Simulation summary

Q: What does hybrid DFT (HSE06) give for Na<sub>2</sub>SiO<sub>3</sub> (sodium metasilicate) (space group Cmc2<sub>1</sub>)?
A: The volume is 12.9 Å³/atom.
Experiment gives it a volume of 12.58 Å³/atom (diffraction).

Q: What does r2SCAN+rVV10 give for CdGeTe<sub>4</sub>Tl<sub>2</sub> (space group I-42m)?
A: The volume is 31.6 Å³/atom.
When CdGeTe4Tl2 (I-42m) is measured, the volume is 31.08 Å³/atom (175 K, diffraction).

Task: estimate the DFT (r2SCAN) result for NaZnP (space group P4/nmm).
Answer: volume 18.6 Å³/atom

Q: What does DFT (r2SCAN) give for As<sub>2</sub>LaLi<sub>3</sub> (space group P-3m1)?
A: The volume is 19.3 Å³/atom.

Q: What does DFT (r2SCAN) give for scheelite-type barium molybdate (space group I4<sub>1</sub>/a)?
A: The volume is 16.8 Å³/atom.
In the lab, BaMoO4 (I41/a) shows a volume of 16.67 Å³/atom (298 K, diffraction).

Q: What does HSE06+D3 give for half-Heusler RhSbZr?
A: The volume is 19.7 Å³/atom.

Task: estimate the hybrid DFT (HSE06) result for Na2CO3 (space group P63/mmc).
Answer: volume 12.3 Å³/atom
In the lab, Na2CO3 (C2/m) shows a volume of 11.39 Å³/atom (110 K, diffraction).

Task: estimate the DFT (r2SCAN) result for Zr2TlC (space group P63/mmc).
Answer: volume 18.6 Å³/atom

Q: What does r2SCAN+rVV10 give for Cs2SnF6 (space group P-3m1)?
A: The volume is 18.6 Å³/atom.

Q: What does DFT (r2SCAN) give for NaLiCdSe₂ (space group P3m1)?
A: The volume is 23.2 Å³/atom.

Q: What does HSE06+D3 give for LiMgSb (space group F-43m)?
A: The volume is 22.6 Å³/atom.

Q: What does DFT (r2SCAN) give for Rb<sub>2</sub>SiF<sub>6</sub> (rubidium hexafluorosilicate) (space group Fm-3m)?
A: The volume is 16.5 Å³/atom.

Q: What does BEEF-vdW give for CdCuLaP<sub>2</sub> (space group P3m1)?
A: The volume is 22.0 Å³/atom.

Q: What does r2SCAN+rVV10 give for cubic cesium lead bromide?
A: The volume is 40.7 Å³/atom.
Experimentally, it has a volume of 40.45 Å³/atom (diffraction).

Task: estimate the DFT (r2SCAN) result for BiO<sub>6</sub>Sr<sub>2</sub>Y (space group Fm-3m).
Answer: volume 15.3 Å³/atom

Task: estimate the r2SCAN+rVV10 result for BrCa<sub>2</sub>Sb (space group R-3m).
Answer: volume 31.4 Å³/atom

Task: estimate the DFT (r2SCAN) result for SmPtSi (space group I41md).
Answer: volume 20.8 Å³/atom

Q: What does DFT (r2SCAN) give for CsO<sub>2</sub>Sc (space group Fd-3m)?
A: The volume is 22.9 Å³/atom.

Q: What does DFT (r2SCAN) give for CeHg<sub>2</sub>Mg (space group Fm-3m)?
A: The volume is 24.7 Å³/atom.

Task: estimate the DFT (r2SCAN) result for marcasite-type osmium diphosphide.
Answer: volume 14.8 Å³/atom
As measured, it has a volume of 14.45 Å³/atom (120 K, diffraction).

Task: estimate the DFT (r2SCAN) result for O<sub>2</sub>RbSc (space group P6<sub>3</sub>/mmc).
Answer: volume 14.6 Å³/atom
Experimentally, O2RbSc (P63/mmc) has a volume of 14.63 Å³/atom (diffraction).

Task: estimate the DFT (PBEsol) result for double perovskite Cl<sub>6</sub>Cs<sub>2</sub>LuNa.
Answer: volume 29.6 Å³/atom

Task: estimate the DFT (r2SCAN) result for antiperovskite La<sub>3</sub>NSn.
Answer: volume 26.7 Å³/atom

Task: estimate the DFT (r2SCAN) result for AlAu<sub>2</sub>Hf (space group Fm-3m).
Answer: volume 17.8 Å³/atom